Calculated properties

Q: What does PW91 give for rock-salt GaAs [Fm-3m]?
A: The near-Fermi-level density of states (DOS, window half-width ≈ 0.2 eV) is 0.584 states/eV per atom and the mean Fermi speed is 9.058 10⁵ m/s.

Task: estimate the r2SCAN result for Zr₂TiVSi₄ [Pmm2] (P = 6 GPa).
Answer: near-Fermi-level density of states (DOS, window half-width ≈ 0.2 eV) 0.459 states/eV per atom

Q: What does PBE give for WPt [Pmma] (under biaxial strain of -3% in the (100) plane)?
A: The near-Fermi-level density of states (DOS, window half-width ≈ 0.2 eV) is 0.669 states/eV per atom, the mean Fermi speed is 4.064 10⁵ m/s, the energy difference ΔE with respect to the unstrained lattice is 60.01 meV per atom and the average in-plane stress (tensile positive) is -22.09 GPa.

Task: estimate the LDA result for K₂TeBrF₆ [Fm-3m] (P = 4 GPa).
Answer: near-Fermi-level density of states (DOS, window half-width ≈ 0.2 eV) 0.294 states/eV per atom

Task: estimate the PBEsol result for NbTaMo₂ [Fm-3m].
Answer: near-Fermi-level density of states (DOS, window half-width ≈ 0.2 eV) 0.583 states/eV per atom, mean Fermi speed 8.126 10⁵ m/s, shear modulus (VRH average) 91.51 GPa, Young's modulus (Voigt–Reuss–Hill average) 243.8 GPa, C11 409.9 GPa and C12 157.9 GPa

Q: What does LDA give for Ti [Im-3m]?
A: The near-Fermi-level density of states (DOS, window half-width ≈ 0.2 eV) is 2.001 states/eV per atom and the mean Fermi speed is 3.272 10⁵ m/s.

Q: What does PBEsol give for AuBe [R-3m]?
A: The near-Fermi-level density of states (DOS, window half-width ≈ 0.2 eV) is 0.319 states/eV per atom, the shear modulus (VRH average) is 27.82 GPa, the Young's modulus (Voigt–Reuss–Hill average) is 78.67 GPa and the relative energy vs. the P213 polymorph is 238.5 meV per atom.

Q: What does WC give for double perovskite Ba₂CoMoO₆?
A: The near-Fermi-level density of states (DOS, window half-width ≈ 0.2 eV) is 0.452 states/eV per atom, the spin polarization near the Fermi level is -99.79 % and the largest single-site spin moment (m_max) is 2.612 μB.
When Ba2CoMoO6 (Fm-3m) is measured, the ordered moment is 2 μB (for Co, 4 K, neutron diffraction).

Q: What does PBEsol give for AgIn [P3m1] (remark: doubtful)?
A: The near-Fermi-level density of states (DOS, window half-width ≈ 0.2 eV) is 0.343 states/eV per atom and the mean Fermi speed is 10.08 10⁵ m/s.

Q: What does LDA give for Li2AgSn [Fm-3m]?
A: The near-Fermi-level density of states (DOS, window half-width ≈ 0.2 eV) is 0.265 states/eV per atom, the mean Fermi speed is 11.32 10⁵ m/s, the shear modulus (VRH average) is 29.25 GPa, the Young's modulus (Voigt–Reuss–Hill average) is 75.88 GPa, the C11 is 75.61 GPa and the C12 is 55.76 GPa.

Task: estimate the LDA result for Sb₂IrCoO₆ [P4mm].
Answer: near-Fermi-level density of states (DOS, window half-width ≈ 0.2 eV) 0.727 states/eV per atom, spin polarization near the Fermi level -44.26 % and largest single-site spin moment (m_max) 2.117 μB

Q: What does PBE give for Ni₃AgZn₄ [Cmmm]?
A: The near-Fermi-level density of states (DOS, window half-width ≈ 0.2 eV) is 0.446 states/eV per atom.

Task: estimate the PBE result for CoNi₆Cu [P4/mmm] (under uniaxial strain of +0.8% in the [001] direction).
Answer: near-Fermi-level density of states (DOS, window half-width ≈ 0.2 eV) 1.151 states/eV per atom, spin polarization near the Fermi level -70.86 % and largest single-site spin moment (m_max) 1.774 μB

Q: What does PBE give for HfTi2V2N5 [R3m] (remark: doubtful)?
A: The near-Fermi-level density of states (DOS, window half-width ≈ 0.2 eV) is 0.593 states/eV per atom.

Q: What does WC give for Si₄GeC₃ [P-43m] (under biaxial strain of +3% in the (001) plane) (remark: doubtful)?
A: The near-Fermi-level density of states (DOS, window half-width ≈ 0.2 eV) is 0.115 states/eV per atom.

Q: What does revTPSS give for FePd₆In [P4/mmm]?
A: The near-Fermi-level density of states (DOS, window half-width ≈ 0.2 eV) is 0.716 states/eV per atom, the spin polarization near the Fermi level is -17.47 % and the largest single-site spin moment (m_max) is 3.353 μB.

Task: estimate the r2SCAN result for CeMo2CSi2 [P4/mmm] (+1.5% biaxial strain in the (110) plane, other dimensions held) (remark: doubtful).
Answer: near-Fermi-level density of states (DOS, window half-width ≈ 0.2 eV) 0.780 states/eV per atom

Task: estimate the r2SCAN result for tetragonal WSi₂.
Answer: near-Fermi-level density of states (DOS, window half-width ≈ 0.2 eV) 0.072 states/eV per atom

Task: estimate the LAK result for HfPt₂CoSi₄ [Pm].
Answer: near-Fermi-level density of states (DOS, window half-width ≈ 0.2 eV) 0.287 states/eV per atom

Task: estimate the TPSS result for HfSi4C3Ge2 [I-4m2] (-3% uniaxial strain along [001]).
Answer: near-Fermi-level density of states (DOS, window half-width ≈ 0.2 eV) 0.270 states/eV per atom

Task: estimate the vdW-DF-C09 result for Ti₂TaMo₃ [Cmmm] (under biaxial strain of -2% in the (001) plane).
Answer: near-Fermi-level density of states (DOS, window half-width ≈ 0.2 eV) 1.153 states/eV per atom

Task: estimate the PBEsol result for PdAu₃ [I4/mmm] (under uniaxial strain of +1.5% in the [001] direction).
Answer: near-Fermi-level density of states (DOS, window half-width ≈ 0.2 eV) 0.326 states/eV per atom, mean Fermi speed 9.153 10⁵ m/s, energy difference ΔE with respect to the unstrained lattice 0.569 meV per atom and uniaxial stress (tension positive) 0.740 GPa

Task: estimate the PBE result for ZrTaSi₂ [Pmmn].
Answer: near-Fermi-level density of states (DOS, window half-width ≈ 0.2 eV) 0.422 states/eV per atom

Q: What does PBE+D3(BJ) give for TaNb2Se6 [C2/m] (+3% biaxial strain in the (001) plane)?
A: The near-Fermi-level density of states (DOS, window half-width ≈ 0.2 eV) is 0.519 states/eV per atom, the energy difference ΔE with respect to the unstrained lattice is 17.61 meV per atom and the average in-plane stress (tensile positive) is 4.359 GPa.

Q: What does LDA give for VMoN2 [P-6m2]?
A: The near-Fermi-level density of states (DOS, window half-width ≈ 0.2 eV) is 0.515 states/eV per atom.

Q: What does PBE give for rock-salt HfN [Fm-3m] (+2.4% biaxial strain parallel to (001), zero out-of-plane strain)?
A: The near-Fermi-level density of states (DOS, window half-width ≈ 0.2 eV) is 0.312 states/eV per atom and the mean Fermi speed is 10.50 10⁵ m/s.

Task: estimate the PBE result for NbVSe₄ [Cmmm] (remark: not the ground state).
Answer: near-Fermi-level density of states (DOS, window half-width ≈ 0.2 eV) 0.779 states/eV per atom, spin polarization near the Fermi level 47.64 % and largest single-site spin moment (m_max) 1.362 μB

Q: What does TPSS give for Ru₃Co [Immm]?
A: The near-Fermi-level density of states (DOS, window half-width ≈ 0.2 eV) is 1.377 states/eV per atom, the mean Fermi speed is 2.816 10⁵ m/s, the spin polarization near the Fermi level is -21.96 % and the largest single-site spin moment (m_max) is 0.994 μB.

Q: What does r²SCAN+rVV10 give for La₂Co₃ [Cmce] (under uniaxial strain of +0.8% in the [001] direction)?
A: The near-Fermi-level density of states (DOS, window half-width ≈ 0.2 eV) is 0.879 states/eV per atom, the spin polarization near the Fermi level is -28.46 % and the largest single-site spin moment (m_max) is 1.275 μB.
In experiments on unstrained La2Co3 (Cmce), the ordered moment is 0.35 μB (powder, for Co, neutron diffraction).

Task: estimate the PBEsol result for Mo6CoCu [Pm-3].
Answer: near-Fermi-level density of states (DOS, window half-width ≈ 0.2 eV) 1.229 states/eV per atom

Q: What does LDA give for Ag (P = 2.5 GPa)?
A: The near-Fermi-level density of states (DOS, window half-width ≈ 0.2 eV) is 0.271 states/eV per atom, the mean Fermi speed is 13.96 10⁵ m/s, the isotropically averaged Drude plasma energy is 9.053 eV and the product of resistivity and electron mean free path, averaged over directions is 8.538 10⁻¹⁶ Ω m².
Experiment gives Ag (Fm-3m) at ambient pressure a plasma energy of 9.12 eV (Drude model).

Task: estimate the LDA result for MoBiBr [P-6m2].
Answer: near-Fermi-level density of states (DOS, window half-width ≈ 0.2 eV) 1.132 states/eV per atom